Computed values

MACE-MPA-0 (a learned potential that was trained on PBE), at its own relaxed structure and not DFT's gives D019 YAl3 (P63/mmc) an atomic volume of 20 A^3/atom. DFT-LDA gives 2-MnP4 an atomic volume of 14 A^3/atom. Measurements on it find a volume of 14.61 Å³/atom (diffraction). DFT (PBE) gives CuMg2 (Fddd) an atomic volume of 18 A^3/atom. When it is measured, the volume is 18.22 Å³/atom (diffraction). revPBE+D3 gives D024 HfPd3 (P63/mmc) an atomic volume of 15 A^3/atom. Experiment gives it a volume of 15.57 Å³/atom (diffraction). DFT (PBE) gives GeMg2Se4 (Pnma) an atomic volume of 25 A^3/atom. DFT (PBE) gives Mg3Sb2 (P-3m1) an atomic volume of 27 A^3/atom. When it is measured, the volume is 26.18 Å³/atom (diffraction). PBE0 predicts that bcc Ba has an atomic volume of 67 A^3/atom. As measured, Ba (Im-3m) has a volume of 63.44 Å³/atom (300 K, diffraction). BEEF-vdW predicts that La4Cu6MnS10 (P-1) has an atomic volume of 20 A^3/atom. Experiment gives it a volume of 19.36 Å³/atom (diffraction).